{"formula": "rock-salt ScAs", "sg": "Fm3̄m, no. 225", "xc": "r2SCAN", "mean density of states in a window of roughly ±0.4 eV centred on EF [states/eV per atom]": 0.110}
{"formula": "cubic Ru₄TiAl₃", "sg": "Im3̄m, no. 229", "xc": "PBEsol", "mean density of states in a window of roughly ±0.4 eV centred on EF [states/eV per atom]": 0.628, "Hill shear modulus [GPa]": 108.0, "Hill Young's modulus EH [GPa]": 279.1, "maximum zone-centre vibrational frequency of the computational cell [cm-1]": 353.8, "RuAl–RuTi mixing energy (Pm3̄m endmembers as reference) [meV/atom]": -33.93, "Poisson's ratio (Voigt–Reuss–Hill average)": 0.293}
{"formula": "cubic InW", "sg": "Pm3̄m, no. 221", "xc": "LDA", "mean density of states in a window of roughly ±0.4 eV centred on EF [states/eV per atom]": 0.924}
{"formula": "B1 YS", "xc": "LDA", "mean density of states in a window of roughly ±0.4 eV centred on EF [states/eV per atom]": 0.404}
{"formula": "AlB2-type NbB₂", "xc": "PBE", "remark": "doubtful", "mean density of states in a window of roughly ±0.4 eV centred on EF [states/eV per atom]": 0.332}
{"formula": "rock-salt HfN", "xc": "LDA", "mean density of states in a window of roughly ±0.4 eV centred on EF [states/eV per atom]": 0.290}
{"formula": "cubic SrPb₃", "sg": "Pm3̄m, no. 221", "xc": "r2SCAN", "remark": "doubtful", "mean density of states in a window of roughly ±0.4 eV centred on EF [states/eV per atom]": 0.465}
{"formula": "CoNiAl2", "sg": "P4/mmm", "xc": "PBEsol", "mean density of states in a window of roughly ±0.4 eV centred on EF [states/eV per atom]": 0.555, "spin polarisation near the Fermi level [%]": 0.15, "largest local spin magnetic moment μ_spin [μ_B]": 0.395, "NiAl–CoAl mixing energy (Pm3̄m endmembers as reference) [meV/atom]": 18.85}
{"formula": "fcc Cu", "xc": "PW91", "mean density of states in a window of roughly ±0.4 eV centred on EF [states/eV per atom]": 0.322}
{"formula": "bcc Na", "case": "I4̄3d starting geometry", "xc": "PBEsol", "mean density of states in a window of roughly ±0.4 eV centred on EF [states/eV per atom]": 0.456, "energy relative to bcc [meV/atom]": -0.01}
{"formula": "D022 TaAl₃", "xc": "SCAN", "mean density of states in a window of roughly ±0.4 eV centred on EF [states/eV per atom]": 0.163}
{"formula": "Rh", "sg": "Fm-3m", "xc": "PBEsol", "mean density of states in a window of roughly ±0.4 eV centred on EF [states/eV per atom]": 1.348, "Hill shear modulus [GPa]": 174.5, "Hill Young's modulus EH [GPa]": 437.8, "C11 [GPa]": 473.1, "C12 [GPa]": 209.0, "C44 [GPa]": 210.4, "experiment": "shear modulus = 147.1 GPa (fcc), Young's modulus = 372 GPa (fcc), C11 = 413 GPa (single crystal), C12 = 193.5 GPa (single crystal, 300 K), C44 = 184.1 GPa (single crystal, 300 K)"}